Calculated properties

SrCN2 (P63/mmc) by HSE06 => theoretical band gap 4.36 eV
Lu15BiO24 (R-3) by HSE06 => theoretical band gap 4.35 eV
monoclinic BeAg24Ca7F48 (Cm) by HSE06 => theoretical band gap 0.33 eV
YGeTe (P-3m1) by HSE06 => theoretical band gap 0.00 eV
tetragonal TiZrSr2N4 (P4mm) by HSE06 => theoretical band gap 2.01 eV
cubic PtCs2I6 (Fm-3m) by HSE06 with spin-orbit coupling => theoretical band gap 1.21 eV; vs lab value: optical gap 1.3 eV (powder, UV-vis-NIR with integrating sphere)
Pd16S7 (I-43m) by PBEsol => theoretical band gap 0.00 eV; vs lab value: band gap 0 eV (cubic, a metal, no gap)
Ba25PbF54 (Imm2) by HSE06 => theoretical band gap 4.13 eV
rhombohedral BiScB2O6 (R-3) by r2SCAN => theoretical band gap 4.18 eV
orthorhombic BiB3O6 (Pca21) by HSE06 with spin-orbit coupling => theoretical band gap 4.29 eV; vs lab value: BiB3O6 (C2): band gap 4.55 eV (single crystal)
TiW2O6 (P21/c) by HSE06 => theoretical band gap 0.87 eV
tetragonal CoLa2 (I4/mcm), ISPIN = 1 by r2SCAN => theoretical band gap 0.00 eV